When rhombohedral BiFeO3 in R3c, No. 161 (biaxially strained by +3% in the (0001) plane) is calculated with PBE+U, the magnetic moment is 0.0 μB/atom. When BiFeO3 (perovskite) is measured, the saturation moment per atom is 0.01 μB (in a saturating field, 5 K, weak ferromagnetism of canted antiferromagnet, epitaxial film, SQUID magnetometry).
We ran GGA-PBEsol on a 2D slab of ZrTe2I2 and found that its ionization potential is 5.3 eV.
When La2MoAl8 in P4/mmm, No. 123 is calculated with GGA-PBE, the formation energy is -0.2 eV/atom.
We ran PBE+D3(BJ) on tetradymite-type Sb2SeTe2 and found that its volume is 30 Å³/atom. Experiment gives it a volume of 30.32 Å³/atom (302 K, diffraction).
We ran GGA-PBEsol on a 2D slab of NbSe2 (uniaxial ΔL/L_0 = +1.5% along the in-plane direction orthogonal to a shortest lattice vector) and found that its work function is 5.6 eV.
When CuAgCl2 in P-4m2 is calculated with PBE0, the calculated band gap is 2.8 eV.
We ran SevenNet-0 (machine-learned potential) on HgZnSSe in Pmm2, No. 25 and found that its volume is 25 Å³/atom.
When ScTaO4 in Cmmm, No. 65 is calculated with MACE-MPA-0 (machine-learned potential), the volume is 12 Å³/atom.
We ran LDA on NbTiSi4 in C2/m, No. 12 and found that its formation energy is -0.6 eV/atom.
When Zr2SeTe3 in P3m1, No. 156 (+2.4% [1-100] uniaxial strain) is calculated with rVV10, the lattice constant a is 3.976 Å, the lattice constant c is 27.27 Å, the density is 5.821 g/cm³, the mean distance to the nearest neighbour is 2.884 Å, the shortest distance from Zr to its first shell of neighbours is 2.743 Å and the longest distance from Zr to its first shell of neighbours is 3.017 Å.
When Fe6CoPt5 in P4/mmm, No. 123 is calculated with MACE-MPA-0 (machine-learned potential), the bulk modulus is 217 GPa.
We ran RPBE+D3 on KLaSn2O6 in P4/mmm, No. 123 (biaxially strained by +2.4% in the (001) plane) and found that its volume is 14 Å³/atom.
We ran MACE-MPA-0 (machine-learned potential) on VRuN in I-4m2 and found that its formation energy is -0.3 eV/atom.
When Ru4GeSi3 in R3 (+2.4% uniaxial strain along [0001], other dimensions held) is calculated with GW (G0W0@PBE) (remark: doubtful: the step to a band edge, which was taken from another method's bands, may not hold here), the calculated band gap is 0.3 eV.
We ran PBE0 on CdMnSe2 in Cm and found that its calculated band gap is 2.9 eV.
When rock-salt TiN in Fm-3m, No. 225 is calculated with BLYP, the formation energy is -1.7 eV/atom. Experiment gives it a formation enthalpy of -338.1 kJ/mol (cubic, 298 K).